Simulation summary

PtAuGe2 (Pnnm, no. 58) was studied in SevenNet-l3i5 (machine-learned potential), where its volume equals 18.8 Å³/atom. Within PET-OMat-S (machine-learned potential), Na5Cl4Br (R-3m) is found to have a volume of 24.0 Å³/atom. Measurements on unstrained ZrSiO4 (I41/a) find a volume of 9.81 Å³/atom (diffraction). scheelite-type ZrSiO4 (+2% biaxial strain in the (100) plane) was studied in GGA-PBEsol, where its volume equals 10.0 Å³/atom. Within MACE-MPA-0 (machine-learned potential), FeGa2Te4 (P-42m, no. 111) (+2% biaxial strain in the (001) plane) is found to have a volume of 31.6 Å³/atom. Within GGA-PBE, RuNiGeSi (Pm) is found to have a volume of 13.7 Å³/atom. Within PET-OMat-S (machine-learned potential), TaMnGe4 (C2/m, no. 12) (+2.4% uniaxial strain along [010]) is found to have a volume of 15.6 Å³/atom. Within PET-OMAD-S (machine-learned potential), Ge3SSeTe (Cm, no. 8) (+2.4% uniaxial strain along [001]) is found to have a volume of 23.4 Å³/atom. Within LDA, TaNbO5 (Pm, no. 6) is found to have a volume of 13.5 Å³/atom.